We ran r²SCAN on Sn3Si3N8 [C2] (+1% uniaxial strain along [001]) and found that its volume per atom is 12.1 Å³/atom. We ran GGA-PBEsol on CdSn4Se5 [I4/m, tetragonal] ((001) in-plane biaxial strain of -1.5%) and found that its volume per atom is 24.9 Å³/atom. We ran r²SCAN+rVV10 on C3H3N7S3 [P-1, triclinic] (P = 3 GPa) and found that its volume per atom is 11.6 Å³/atom. When MgPd2Ag [F-43m, cubic] is calculated with EAM (force field), the volume per atom is 17.0 Å³/atom. We ran MACE-MPA-0 (machine-learned potential) on Co4Pt5Cu [P4/mmm] (+2% biaxial strain in the (001) plane) and found that its volume per atom is 13.8 Å³/atom. We ran HSE on IrAl8 [I4/mmm, tetragonal] ((110) in-plane biaxial strain of -1.5%) and found that its volume per atom is 15.1 Å³/atom. We ran PET-MAD-S 1.6 (machine-learned potential) on ZrPd [P4/nmm, tetragonal] and found that its volume per atom is 18.9 Å³/atom. In experiments on VRh (P4/mmm) at ambient pressure, the volume is 13.58 Å³/atom (diffraction). When L10 VRh (P = 6 GPa) is calculated with GGA-PBEsol, the volume per atom is 12.9 Å³/atom.